Calculated properties

r2SCAN predicts that Hf2Pt2Sn intermetallic in P4/mbm has a volume of 19 Å3/atom. r2SCAN predicts that NbNi4Ru intermetallic in F-43m has a volume of 12 Å3/atom. r²SCAN+rVV10 predicts that C12H9N3O2S in P-1 has a volume of 10 Å3/atom. r2SCAN predicts that CsNaSi2O5 in Pna21 has a volume of 16 Å3/atom. Experiment gives CsNaSi2O5 (Pna21) a volume of 15.50 Å³/atom (diffraction). r2SCAN predicts that RhPt2Ge4 (rhodium platinum germanide) in R-3m has a volume of 17 Å3/atom. r²SCAN+U predicts that Cu3ZnF8 (copper zinc fluoride) in Cm has a volume of 13 Å3/atom. r²SCAN+rVV10 gives CmOI in P4/nmm a volume of 25 Å3/atom. r2SCAN predicts that Ta4Nb3Mo intermetallic in P4/mmm has a volume of 18 Å3/atom. r²SCAN+rVV10 gives C6H6Cl2N2OPd in P21/c a volume of 12 Å3/atom. Experimentally, it has a volume of 12.25 Å³/atom (200 K, diffraction). r²SCAN+rVV10 predicts that Y6RuBi2 intermetallic in P-62m has a volume of 28 Å3/atom. r2SCAN gives ScHf3Ni4 in Pm a volume of 16 Å3/atom. r²SCAN+rVV10 gives NaSrSb (sodium strontium antimonide) in P-62m a volume of 31 Å3/atom. r²SCAN+rVV10 predicts that Yb2SbI in R-3m has a volume of 32 Å3/atom. r2SCAN gives Ta3Ru5B2 (tantalum ruthenium boride) in P4/mbm a volume of 13 Å3/atom. r2SCAN predicts that PrZnSn intermetallic in P63/mmc has a volume of 25 Å3/atom. r2SCAN gives Y2Co3Ga4 intermetallic in Fmmm a volume of 17 Å3/atom. r²SCAN+rVV10 predicts that K4Tb3TmSe8 (potassium terbium thulium selenide) in R-3m has a volume of 28 Å3/atom. r2SCAN predicts that Y3TiNi8 intermetallic in R3m has a volume of 14 Å3/atom. r²SCAN+U predicts that CaBiCoO5 (calcium bismuth cobalt oxide) in P21/c has a volume of 15 Å3/atom. r²SCAN+U gives SrMnB2O5 in Pbca a volume of 11 Å3/atom. r2SCAN predicts that LiCrN2 (lithium chromium nitride) in Pna21 has a volume of 11 Å3/atom. r2SCAN gives CaAu2In2 in P21/m a volume of 24 Å3/atom. r2SCAN predicts that La2NH3 in C2/m has a volume of 16 Å3/atom. r²SCAN+rVV10 gives MnPt3Te8 (manganese platinum telluride) in R-3m a volume of 27 Å3/atom.